Within HSE06, B12 C2 Mg1 [Imma] is found to have a calculated smallest direct gap of 3.11 eV. Within HSE06, Ag2NOF7 [P21] is found to have a calculated smallest direct gap of 2.94 eV. Sc3In5O12 [R-3] was studied in HSE06, where its calculated smallest direct gap equals 3.84 eV. Be1 S4 Si1 Tl2 [C2] was studied in HSE06, where its calculated smallest direct gap equals 3.13 eV and its calculated band-gap energy (incl. SOC) equals 2.83 eV. When MgGeO3 (Pbca) is measured, the optical gap is 5.68 eV (polycrystal, 295 K, diffuse reflectance). ilmenite-type MgGeO3 [R-3] was studied in HSE06, where its calculated smallest direct gap equals 6.08 eV. Experiment gives SiO2 (P42/mnm) an optical gap of 8.75 eV (single crystal, 290 K, optical absorption threshold). SiO2 (silicon(IV) oxide) [P6/mcc] was studied in HSE06, where its calculated smallest direct gap equals 7.31 eV. CuAsTe2 [C2/m] was studied in r2SCAN+rVV10, where its calculated smallest direct gap equals 0.27 eV. Within HSE06, Li2TeO4 [P4122] is found to have a calculated smallest direct gap of 4.43 eV.